We ran DFT-PBEsol on Ni$_7$Ge$_2$Si$_2$ (space group #156) (P = 8 GPa) and found that its calculated band gap is 0.00 eV.

When SrTe (Fm-3m) is measured, the smallest direct gap is 3.6 eV (optical spectroscopy). We ran GW (G₀W₀@PBE) on rock-salt SrTe (space group #225) and found that its calculated band gap is 2.78 eV.

We ran HSE06@PBE on CsRbTl2BrCl5 (space group Imm2) and found that its calculated band gap is 1.27 eV.

When Rb$_4$CuPBr$_3$ (space group #187) (P = 0.5 GPa) is calculated with RPBE, the calculated band gap is 0.00 eV.

We ran HSE06@PBE on RbGeI3 (space group Pm-3m) and found that its calculated band gap is 0.84 eV.

When RbAlO$_2$ (space group #227) is calculated with HSE06@PBE, the calculated band gap is 4.95 eV.

When ordered WSe$_{0.5}$Te$_{1.5}$ (space group #156) (-1.6% biaxial strain parallel to (0001)) is calculated with HSE06@PBE, the calculated band gap is 1.05 eV.

We ran HSE06@PBE on Cs$_2$NaCl$_3$ (space group #164) and found that its calculated band gap is 6.05 eV.

We ran DFT (r2SCAN) on AgTaO3 (space group R-3c) and found that its calculated band gap is 2.23 eV.

We ran DFT-PBEsol on ScCu$_2$InO$_4$ (space group #149) (keeping the ScCu$_2$GaO$_4$ lattice) and found that its calculated band gap is 1.54 eV.

We ran TPSS on HgSnSTe (space group #123) (P = 1.5 GPa) and found that its calculated band gap is 0.00 eV.

When InAu$_3$ (space group #225) is calculated with DFT-PBEsol, the calculated band gap is 0.00 eV.